Calculated properties

CuCo<sub>3</sub>MnZr (R3m) / hybrid DFT (HSE06) / calculated energy band gap: 0.0 eV
CdCN<sub>2</sub> (cadmium carbodiimide) (R-3m), ε<sub>biax</sub> = +0.8% in the (11-20) plane / hybrid DFT (HSE06) / calculated energy band gap: 3.6 eV
rhombohedral potassium niobium oxide (R3m) / DSH / calculated energy band gap: 4.7 eV
PtPd<sub>2</sub>Cs<sub>2</sub>Se<sub>4</sub> (Fmmm), ε<sub>biax</sub> = -1.5% in the (010) plane / PBE0 / calculated energy band gap: 2.5 eV
delafossite CoPdO<sub>2</sub> (R-3m), ε<sub>biax</sub> = +1.2% in the (0001) plane / PBEsol+DMFT / calculated energy band gap: 0.0 eV; vs observed: unstrained CoPdO2 (R-3m): band gap 0 eV (a metal, no gap)
Al<sub>4</sub>ZrY (F-43m) / PBEsol+SOC / calculated energy band gap: 0.0 eV
TlMoOCl<sub>4</sub> (C2), ε<sub>biax</sub> = +1.5% in the (100) plane / M05-2X / calculated energy band gap: 4.8 eV
TaSi (Immm) / MS2 / calculated energy band gap: 0.0 eV
KHCl<sub>2</sub> (I4/mcm) / hybrid DFT (HSE06) / calculated energy band gap: 6.9 eV
AlCa<sub>3</sub>O (Pm-3m), +0.5% axial strain in the [110] direction / SOGGA / calculated energy band gap: 0.0 eV
VMoF6 (R-3), +0.75% uniaxial strain along [11-20] / hybrid DFT (HSE06) / calculated energy band gap: 2.5 eV
ScMgNO (Pmma) / r2SCAN+D3(BJ)-ATM / calculated energy band gap: 2.4 eV
GaAg<sub>3</sub>P<sub>2</sub>O<sub>8</sub> (C2/m) / r2SCAN+D4 / calculated energy band gap: 2.0 eV
Al<sub>3</sub>Ga<sub>5</sub>Sb<sub>8</sub> (Amm2) / M06-SX / calculated energy band gap: 1.2 eV
Sr4As2ClBr (P2/m) / DFT (r2SCAN) / calculated energy band gap: 1.7 eV
Ca<sub>4</sub>Ba<sub>2</sub>SeS<sub>5</sub> (C2/m) / GW (G0W0 from r2SCAN) / calculated energy band gap: 3.9 eV